DFT results

| compound | symmetry | system | method | result | lab value |
|---|---|---|---|---|---|
| Mo6WTa2 | C2/m | +1% axial strain in the [001] direction | HSE | volume 16.0 Å^3/atom | - |
| Al4Cu5Pt | P3m1 | biaxially strained by -3.6% in the (0001) plane, cell otherwise fixed | WC | density of states N(E) averaged over approximately EF ± 0.2 eV 0.282 states/eV per atom | - |
| WZrN2 | P-6 | - | MACE-MPA-0 (machine-learned potential) | heat of formation -0.82 eV per atom | - |
| indium bismuthide | P-6m2 | - | r²SCAN | volume 29.8 Å^3/atom | InBi (P4/nmm): volume 29.88 Å³/atom (diffraction) |
| C10H10O4Se2 | P-1 | lattice parameters set to C10H10O4S2 values | HSE06+D3 | avg. NN distance rNN 1.184 Å; mean bond length between the Se site and its 2 nearest neighbours 1.911 Å | - |
| Fe2LaSi | P63/mmc | - | r²SCAN | bulk modulus K 63 GPa | - |
| KAlTe2 | P42/m | -1.5% biaxial strain in the (001) plane | mBJ | hole conductivity effective mass (directional harmonic mean) 1.099 m₀ | - |
| Cd2Mg2Se3Te | C2 | - | WC | conduction-band effective mass 0.13 m₀ | - |